HSE06 run on KPbIrH₆ (P3m1), Sn incorporated on the Ir sublattice (SnIr), Sn doping level: 12.5% finished: computed max. energy gap near EF = 1.875 eV, computed E_gap (HOMO-LUMO) = 0.000 eV
DD-RSH-CAM run on monoclinic indium germanate, B incorporated on the Ge sublattice (BGe), 1 in every 6 substituted finished: computed max. energy gap near EF = 4.297 eV, computed E_gap (HOMO-LUMO) = 4.297 eV, M_tot per cell = 1 Bohr magnetons, largest local magnetic moment (spin contribution) = 0.454 Bohr magnetons [lab value: undoped In2Ge2O7 (C2/m): band gap 4.43 eV]
BLYP run on wolframite-type magnesium molybdate (P2/c), Pd incorporated on the Mg sublattice (PdMg), 1 in every 4 substituted (remark: doubtful) finished: computed max. energy gap near EF = 0.350 eV [lab value: MgMoO4 (C2/m): optical gap 4.97 eV (the energy at which the edge's Urbach tails converge, from 100 to 500 K, by optical absorption, on a single crystal)]
DD-r²SCANH run on W₃MoSSe₇ (Pm) finished: computed max. energy gap near EF = 1.408 eV, computed E_gap (HOMO-LUMO) = 1.408 eV